DFT results

With vdW-DF3-opt2, we obtain for Li2MoO3(TeO3) [P21/c] an energy of formation of -1.96 eV per atom. Calculations on marcasite-type RuSb2 [Pnnm] with HSE06+D3 yield an energy of formation of -0.51 eV per atom. When it is measured, the formation enthalpy is -50.39 kJ/mol (powder, high-temperature direct synthesis calorimetry). With revTPSS, we obtain for orthorhombic PdSe₂ an energy of formation of -0.21 eV per atom. Calculations on osmium silicide (Os₂Si₃) [Pbcn] with PET-OMATPES (a learned potential that was trained on r2SCAN), at its own relaxed structure and not DFT's yield an energy of formation of -0.45 eV per atom. In experiments on Os2Si3 (Pbcn), the formation enthalpy is -49.5 kcal/mol (298 K). With r2SCAN+rVV10, we obtain for tetragonal C₂La an energy of formation of -0.33 eV per atom. As measured, it has a formation enthalpy of -17 kcal/mol (298 K). Calculations on fluorite-type SrCl2 [Fm-3m] with BEEF-vdW yield an energy of formation of -2.70 eV per atom. Measurements on it find a formation enthalpy of -828.4 kJ/mol (298 K). Calculations on the Mn-Pd compound MnPd [Pm3̄m] with BLYP yield an energy of formation of -0.29 eV per atom. Calculations on B₃Cd₄O₁₀Y [Cm] with rVV10 yield an energy of formation of -2.18 eV per atom. With vdW-DF-cx, we obtain for NaO₁₀Te₄Y [P4₂/nbc] an energy of formation of -1.64 eV per atom. Calculations on Heusler MnRu₂Si with AM05 yield an energy of formation of -0.49 eV per atom. Calculations on calcium zinc phosphide (CaZn₂P₂) [P3̄m1] with revTPSS yield an energy of formation of -0.69 eV per atom. Calculations on tetragonal InSe₂Tl [I4/mcm] with DFT-PBEsol yield an energy of formation of -0.49 eV per atom.